At the optPBE-vdW level, Cd1 Hg1 In8 Sb8 Se2 [Cm, monoclinic] shows a V/N of 36 A^3/atom. According to HSE06, Mg2Zn3S4Se [I-4m2] has a V/N of 22 A^3/atom. At the MACE-MPA-0 (machine-learned potential) level, Ge2 Mg3 [P4_32_12, tetragonal] (remark: doubtful: it relaxed to a cell whose proportions differ from the given one's by over 8%) shows a V/N of 21 A^3/atom. At the GAM level, ordered Sc0.5In0.5N [Pmc2_1, orthorhombic] shows a V/N of 16 A^3/atom. According to PBEsol, Cl2 H2 K1 V1 [P4/mmm, tetragonal] has a V/N of 18 A^3/atom. According to PET-OMat-S (machine-learned potential), ordered Mg0.5Zn0.5S [Pnma, orthorhombic] has a V/N of 21 A^3/atom. At the GAM level, Al1 Cu1 S1 Te1 [Cc, monoclinic] shows a V/N of 24 A^3/atom. At the MACE-MPA-0 (machine-learned potential) level, Gd2S3-type Y2O3 [Pnma] shows a V/N of 13 A^3/atom. In experiments on Y2O3 (Ia-3), the volume is 14.87 Å³/atom (diffraction). At the r2SCAN level, Y2Ag2Ga3 [C2/m] shows a V/N of 20 A^3/atom. At the WC level, ZnGa2SnN4 [Pmm2] shows a V/N of 13 A^3/atom. According to PBEsol, As1 B8 P6 Sb1 [Amm2, orthorhombic] (remark: doubtful: it relaxed to a cell whose proportions differ from the given one's by over 8%) has a V/N of 12 A^3/atom. At the r2SCAN+rVV10 level, Cl8 Ge3 [P2_1/c, monoclinic] shows a V/N of 24 A^3/atom. According to r2SCAN, YLuW2N6 [C2/c] has a V/N of 15 A^3/atom. According to PET-MAD-S 1.6 (machine-learned potential), As6 Ge1 Li2 Si3 [P1, triclinic] has a V/N of 22 A^3/atom. At the OFR2 level, L10 CoPt [P4/mmm] shows a V/N of 13 A^3/atom. In experiments on it, the volume is 13.34 Å³/atom (diffraction). At the PBEsol level, Ga1 In1 Pd12 W2 [I4/mmm, tetragonal] shows a V/N of 15 A^3/atom.